We ran revPBE on cubic Laves phase TaCo2 and found that its spin moment per Co atom is 0.41 Bohr magnetons. When CdI2-type TiCl2 (P-3m1) is calculated with DFT (r2SCAN) (remark: in its own antiferromagnetic order), the net magnetization is 0.00 μB/atom. When trigonal Ni31Si12 (P321) is calculated with r2SCAN+rVV10, the bulk modulus is 230 GPa. When orthorhombic Cs2CrO4 (caesium chromate) (Pnma) is calculated with LAK, the a-axis length is 8.423 Å, the lattice parameter b is 6.298 Å and the unit cell dimension c is 11.239 Å. In the lab, it shows a = 8.363, b = 6.226, c = 11.135 Å (diffraction, on the paper's own axes). We ran optB88-vdW on 1T-platinum(IV) sulfide (P-3m1) and found that its formation enthalpy is -0.41 eV/atom. Measurements on it find a formation enthalpy of -108.8 kJ/mol. We ran r2SCAN0 on orthorhombic RuGa2 (Fddd) and found that its a-axis length is 4.690 Å, its lattice parameter b is 8.113 Å and its unit cell dimension c is 8.633 Å. Experimentally, RuGa2 (Fddd) has a = 8.19, c = 8.712 Å (orthorhombic TiSi2 type, ceramic, powder XRD, on the paper's own axes). When monoclinic CoP2 (cobalt diphosphide) (P21/c) is calculated with DFT-PBEsol, the V/N is 12.6 Å³ per atom. When Nb2CAs MAX phase is calculated with PBE+D3, the C33 is 355 GPa, the C44 is 185 GPa and the C66 is 118 GPa. When trigonal CsTa3O6(SeO3)2 (P-3m1) is calculated with r2SCAN+rVV10, corrected for spin-orbit coupling, the formation enthalpy is -2.35 eV/atom. We ran rev-vdW-DF2 on rhombohedral LuFe2O4 (R-3m) and found that its formation enthalpy is -2.13 eV/atom. When orthorhombic BaMnF4 (barium manganese fluoride) (Cmc21) is calculated with HSEsol, the C33 is 74.3 GPa, the C44 is 22.3 GPa and the C66 is 23.2 GPa. We ran evGW0 on triclinic KSbSe2 (P-1) (structure from r2SCAN with the rVV10 vdW correction) and found that its calculated bandgap energy is 2.58 eV.